Calculated properties

crystal & space group & system & experiment & functional & remark & result \\
\hline
manganous sulfide & Cmc2$_1$, orthorhombic & - & - & r²SCAN & - & net moment 0.00 μB/atom \\
PbBrI & P3m1, trigonal & (0001)-plane biaxial strain: -0.8% & - & LDA & - & lowest optical phonon at the zone centre (negative if imaginary) 78.36 cm⁻¹ \\
Na2Ti3Cl8 & R-3m & - & volume = 24.20 Å³/atom (diffraction) & SevenNet-0 (machine-learned potential) & - & volume 23.8 Å³/atom \\
Al$_5$NP$_2$As$_2$ & R3m, rhombohedral & - & - & MACE-MPA-0 (machine-learned potential) & - & elastic constant C44 32.94 GPa; Poisson's ratio (Hill average) 0.388; Vickers hardness (empirical estimate) 3.314 GPa; longitudinal speed of sound in a polycrystal 6.263 km/s; transverse speed of sound in a polycrystal 2.678 km/s; elastic Debye temperature 334.4 K \\
FeCo7 & P-6m2 & +1.6% biaxial strain in the (0001) plane & - & MEAM (force field) & - & volume 11.4 Å³/atom \\
ZrTi$_2$SnS$_8$ & P2, monoclinic & - & - & rev-vdW-DF2 & - & energy of formation -1.23 eV/atom \\
V2MoN3 & Immm & - & - & PET-OMat-S (machine-learned potential) & - & energy of formation -0.75 eV/atom \\
potassium chlorostannate & P2$_1$/c, monoclinic & - & K2SnCl6 (Fm-3m): formation enthalpy = -1477 kJ/mol (298 K) & SCAN & - & energy of formation -1.70 eV/atom \\
WMoSe$_4$ & - & nanosheet, using the WMoS$_4$ cell parameters & - & HSE06@PBE & - & theoretical band gap 1.91 eV \\
lutetium nickel borocarbide & I4/mmm, tetragonal & (001)-plane biaxial strain: -1.5% & unstrained LuNi2B2C (I4/mmm): a = 3.462 Å (298 K) & PBEsol & - & lattice constant a 3.380 Å; lattice constant c 10.60 Å; density 8.946 g/cm³; mean distance to the nearest neighbour 1.827 Å; shortest distance from Ni to its first shell of neighbours 2.049 Å; longest distance from Ni to its first shell of neighbours 2.049 Å \\
In4Ga4SSe7 & P3m1 & at 2 GPa & - & PBE+D3(BJ) & - & mean electron mass 0.09 m_e \\
Pb2HfTiO6 & P4mm & - & - & HSE06 & - & theoretical band gap 3.54 eV \\
Cs2AgLaCl6 & Fm-3m & - & - & PBE & - & energy of formation -1.91 eV/atom \\
ScInSi$_2$O$_7$ & C2, monoclinic & under 12 GPa pressure & - & optB88-vdW & - & hole mass (harmonic mean over directions) 2.086 m_e \\
Sn$_2$S$_3$Te & - & nanosheet, using the W$_2$S$_3$Te cell parameters & - & PBE & doubtful: the cells may differ in a second way, such as a distortion that only some of them made, so their differences needn't come from the stated change & density of states within about 0.2 eV of the Fermi level 0.358 states/eV per atom \\
TiWN2 & P-6m2 & +1% biaxial strain in the (0001) plane & - & PBEsol & - & volume 9.8 Å³/atom \\
WMoS$_3$Se & P3m1, trigonal & (0001)-plane biaxial strain: -1.5% & - & rev-vdW-DF2 & - & volume 18.4 Å³/atom \\
Cs$_2$CuGaCl$_6$ & P$\bar{3}$m1, trigonal & - & - & LDA & doubtful: it includes the strain energy of another functional's geometry & energy of formation -1.53 eV/atom \\
silver plumbite & C2/c, monoclinic & (001)-plane biaxial strain: -4.5% & unstrained Ag2PbO2 (C2/c): volume = 17.34 Å³/atom (diffraction) & CHGNet 0.3.0 (machine-learned potential) & - & volume 17.8 Å³/atom \\
Li$_3$MnNi$_2$O$_6$ & C2/m, monoclinic & - & - & PBE+U & - & net moment 0.50 μB/atom \\
Ga$_4$S$_3$Te$_3$ & Immm, orthorhombic & under 2 GPa pressure & - & r²SCAN & - & volume 21.5 Å³/atom \\
La$_3$YC & Pm$\bar{3}$m, cubic & - & - & PBEsol & - & density 5.955 g/cm³; mean distance to the nearest neighbour 2.840 Å; lattice constant a 5.246 Å; mean distance from the Y site to its 12 nearest neighbours 3.709 Å \\
Sr$_2$HfTiO$_6$ & Amm2, orthorhombic & uniaxial strain ε = -1.5% along [010] & - & PBEsol & - & volume 12.8 Å³/atom \\
CaTlFeF$_6$ & P$\bar{3}$1c, trigonal & - & - & r²SCAN & - & largest spin moment on one atom 4.280 μB \\
Au$_2$PdIn$_3$Sn$_6$ & Cm, monoclinic & (100)-plane biaxial strain: +0.75% & - & PBEsol & - & lattice constant a 23.41 Å; lattice constant b 4.378 Å; lattice constant c 5.848 Å; density 8.629 g/cm³; mean distance to the nearest neighbour 2.807 Å; shortest distance from Au to its first shell of neighbours 2.810 Å \\
ScTiCu$_2$ & P4/mmm, tetragonal & (001)-plane biaxial strain: -1.2% & - & r²SCAN & - & density of states within about 0.2 eV of the Fermi level 0.816 states/eV per atom; mean Fermi velocity 3.010 10⁵ m/s; spin polarisation near the Fermi level 23.83 %; largest spin moment on one atom 0.460 μB \\
Na$_2$Li$_3$F$_5$ & I4/mmm, tetragonal & (001)-plane biaxial strain: -1.5% & - & PW91 & doubtful & hole mass (harmonic mean over directions) 3.247 m_e \\
LiPtF$_6$ & R$\bar{3}$, rhombohedral & (0001)-plane biaxial strain: +1.5% & - & PBE & - & volume 13.1 Å³/atom \\
ZrSSe & P3m1, trigonal & uniaxial strain ε = +2.4% along [11$\bar{2}$0] & - & PBE+D3(BJ) & without LO-TO splitting & top optical phonon 303 cm-1 \\
CoNi3Cu2Sn6 & P-3m1 & - & - & MACE-MPA-0 (machine-learned potential) & - & bulk modulus 94 GPa \\
copper & I4/mmm, tetragonal & - & Cu (Fm-3m): band gap = 0 eV (a metal, no gap) & PBE & - & theoretical band gap 0.00 eV \\
YAlN$_2$ & C2/m, monoclinic & - & - & PBEsol & without LO-TO splitting & top optical phonon 711 cm-1 \\